LiLaBi2O7 (space group I-4m2); MACE-MPA-0 (machine-learned potential); shear modulus (Hill average) 28.84 GPa; Young's modulus (Hill average) 73.13 GPa; elastic constant C11 156.8 GPa; elastic constant C12 12.75 GPa; elastic constant C13 27.96 GPa; elastic constant C33 59.49 GPa
MnCo7 (space group Pmm2); MACE-MPA-0 (machine-learned potential); shear modulus (Hill average) 84.94 GPa; Young's modulus (Hill average) 213.1 GPa; Poisson's ratio (Hill average) 0.255; longitudinal speed of sound in a polycrystal 5.387 km/s; transverse speed of sound in a polycrystal 3.091 km/s; elastic Debye temperature 460.8 K
rock salt LaAs; SevenNet-0 (machine-learned potential); shear modulus (Hill average) 26.44 GPa; Young's modulus (Hill average) 69.57 GPa; elastic constant C11 128.0 GPa; elastic constant C12 30.24 GPa; elastic constant C44 17.09 GPa
cubic BaZrO3; PET-OMat-S (machine-learned potential); shear modulus (Hill average) 91.49 GPa; Young's modulus (Hill average) 227.6 GPa; elastic constant C11 284.5 GPa; elastic constant C12 79.57 GPa; elastic constant C44 84.83 GPa; Poisson's ratio (Hill average) 0.243; vs experiment: shear modulus 103 GPa, Young's modulus 240.5 GPa (polycrystal, 96% dense, 298 K), Poisson's ratio 0.237 (polycrystal, 96% dense, 298 K)
Nb4VC2N3 (space group P-6m2); PET-MAD-S 1.6 (machine-learned potential); shear modulus (Hill average) 178.2 GPa; Young's modulus (Hill average) 432.3 GPa; elastic constant C11 485.6 GPa; elastic constant C12 115.9 GPa; elastic constant C13 101.5 GPa; elastic constant C33 666.0 GPa
Ga4Al2P3N3 (space group Pm); PET-OMat-S (machine-learned potential); shear modulus (Hill average) 58.41 GPa; Young's modulus (Hill average) 147.3 GPa; Poisson's ratio (Hill average) 0.261; Vickers hardness (empirical estimate) 8.820 GPa; longitudinal speed of sound in a polycrystal 6.612 km/s; transverse speed of sound in a polycrystal 3.759 km/s
LiBr (space group Fm-3m), in the unit cell of LiCl; SCAN; shear modulus (Hill average) 36.86 GPa; Young's modulus (Hill average) 93.22 GPa; elastic constant C11 127.1 GPa; elastic constant C12 35.35 GPa; elastic constant C44 31.84 GPa; vs experiment: unstrained LiBr (NaCl structure, Fm-3m): Young's modulus 37.67 GPa (polycrystal, 298 K, Voigt-Reuss-Hill average of single-crystal constants, from single-crystal elastic constants); unstrained LiBr (rock salt, Fm-3m): shear modulus 14.7 GPa (300 K, Hill average of single-crystal elastic constants, ultrasonic pulse)
ordered Sn0.125Si0.875 (space group Pmm2), in the unit cell of GeSi7; GGA-PBEsol; shear modulus (Hill average) 50.69 GPa; Young's modulus (Hill average) 131.2 GPa; Poisson's ratio (Hill average) 0.295; longitudinal speed of sound in a polycrystal 7.357 km/s; transverse speed of sound in a polycrystal 3.969 km/s; elastic Debye temperature 483.2 K
TaTi7Si8 (space group Pmmm); PET-OMAD-S (machine-learned potential); shear modulus (Hill average) 50.54 GPa; Young's modulus (Hill average) 135.0 GPa; Poisson's ratio (Hill average) 0.335; longitudinal speed of sound in a polycrystal 6.167 km/s; transverse speed of sound in a polycrystal 3.070 km/s; elastic Debye temperature 422.2 K
Pt3Ag5 (space group Pm); SevenNet-0 (machine-learned potential); shear modulus (Hill average) 26.19 GPa; Young's modulus (Hill average) 73.67 GPa
ordered Hg0.5Zn0.5S (space group R3m), in the unit cell of CdZnS2; GGA-PBE; shear modulus (Hill average) 21.06 GPa; Young's modulus (Hill average) 56.75 GPa; elastic constant C11 90.53 GPa; elastic constant C12 44.22 GPa; elastic constant C13 44.30 GPa
Ru9Rh (space group P-6m2); PET-OMat-S (machine-learned potential); shear modulus (Hill average) 166.6 GPa; Young's modulus (Hill average) 419.3 GPa; elastic constant C11 525.0 GPa; elastic constant C12 170.9 GPa; elastic constant C13 157.7 GPa; elastic constant C33 583.8 GPa